First-principles data

compound  symmetry  system  functional  remark  result  experiment
hexagonal ZnS  -  (0001)-plane biaxial strain: +2%  DFT-PBEsol  -  shear sound speed (polycrystalline) 2.856 km/s; Debye temperature (elastic) 351.4 K  unstrained ZnS (sphalerite, F-43m): transverse speed of sound 2.56 km/s; unstrained ZnS (zincblende, F-43m): Debye temperature 315 K
CuPt-type In$_{0.5}$Ga$_{0.5}$P  -  -  DFT-PBEsol  -  Debye temperature (elastic) 348.4 K  -
AgAlO$_2$  P6$_3$/mmc  -  PET-OMAD-S (machine-learned potential)  -  atomic volume 11.0 Å³/atom  volume 11.09 Å³/atom (diffraction)
Zn$_2$SO  P-4m2  -  DFT-PBEsol  doubtful: the cell and its end members may not have kept one structure  ΔE$_{mix}$ vs. F-43m ZnS and F-43m ZnO 94.64 meV atom⁻¹  -
antifluorite Li2Te  Fm-3m  -  PBE0@PBE  -  calculated band gap E$_g$ 3.78 eV  -
CaC2-type BaO$_2$  -  at a pressure of 10 GPa  PET-OMat-S+D3(BJ) (machine-learned potential)  -  κ$_l$,avg (300 K) 10.88 W/m-K; basal-plane (⊥ c) lattice thermal conductivity at room temperature 11.67 W/m-K; c-axis phonon thermal conductivity κ$_{ph}$ at room temperature 9.313 W/m-K; isotopically pure lattice thermal conductivity κ$_{pure}$ at room temperature, averaged over x, y and z 10.95 W/m-K  -
rock-salt SrTe  Fm-3m  -  DFT (LDA)  -  atomic volume 34.7 Å³/atom  -
ZrVC2  P4/mmm  -  MS2  doubtful: it includes the strain energy of another functional's geometry  E$_{form}$ -0.47 eV atom⁻¹  -
CaMg$_2$SbAs  P3m1  superlattice with 3/3 periodicity  DFT-PBEsol  -  atomic volume 25.4 Å³/atom  -
SnSi$_2$  P3m1  -  DFT-PBEsol  doubtful: the gap is so narrow that the bands may be crossed or inverted  calculated band gap E$_g$ 0.06 eV  -
C54 TiSi2  Fddd  -  optB88-vdW  -  atomic volume 14.5 Å³/atom  volume 14.14 Å³/atom (diffraction)
ordered Mg$_{0.25}$Zn$_{0.75}$Se  Cm  -  PBE+D3  -  atomic volume 24.1 Å³/atom  -
ZnAl2Te4  I-4  -  DFT (r2SCAN)  -  atomic volume 30.9 Å³/atom  -
YScAlN$_3$  P3m1  (0001)-plane biaxial strain: -3%  DFT (LDA)  doubtful: the gap is so narrow that the bands may be crossed or inverted  calculated minimum direct energy gap 1.244 eV  -
ScAg$_2$  I4/mmm  -  PET-OMAD-S (machine-learned potential)  without LO-TO splitting  highest optical phonon frequency at Γ 223 cm-1  -
wurtzite MgSe  -  +2% biaxial (0001) strain at constant perpendicular cell length  PBE0@PBE  -  calculated band gap E$_g$ 3.99 eV  unstrained MgSe (zinc blende, F-43m): band gap 4.05 eV (300 K)
HfZrCSi  P4/mmm  -  DFT (r2SCAN)  -  Debye temperature (elastic) 459.2 K  -
ZnTe  F-43m  -  PET-OMAD-S (machine-learned potential)  -  atomic volume 28.0 Å³/atom  volume 28.22 Å³/atom (diffraction)
GaAl$_2$BN$_4$  I-42m  -  DFT-PBE  -  effective mass of electrons 0.39 mₑ  -
MoPt  Pmma  -  revTPSS  doubtful: it includes the strain energy of another functional's geometry  E$_{form}$ -0.35 eV atom⁻¹  -
1T-LiTiSe2  P-3m1  -  DFT-PBE  -  DOS within ~0.2 eV of E$_F$ 0.568 states/eV per atom; Fermi velocity averaged over the Fermi surface 3.453 10⁵ m/s  -
In$_2$AlP$_2$As  I-4m2  -  DFT (LDA)  without LO-TO splitting  highest optical phonon frequency at Γ 404 cm-1  -
RuIr  P4/mmm  -  DFT (r2SCAN)  -  DOS within ~0.2 eV of E$_F$ 0.853 states/eV per atom; Fermi velocity averaged over the Fermi surface 7.354 10⁵ m/s  -
rock salt NaCl  -  at a pressure of 6 GPa  DFT-PBEsol  -  G$_{Hill}$ 22.15 GPa; Young's modulus (Voigt–Reuss–Hill average) 58.21 GPa; elastic stiffness c11 117.4 GPa; elastic stiffness c12 19.63 GPa; elastic stiffness c44 12.20 GPa  NaCl (Fm-3m) at ambient pressure: shear modulus 15 GPa (300 K), Young's modulus 40 GPa (polycrystal, hot forged), C11 49.1 GPa (293 K); NaCl (cubic, Fm-3m) at ambient pressure: C44 12.8 GPa (single crystal, 298 K, adiabatic); NaCl (rock-salt, Fm-3m) at ambient pressure: C12 13 GPa (298 K)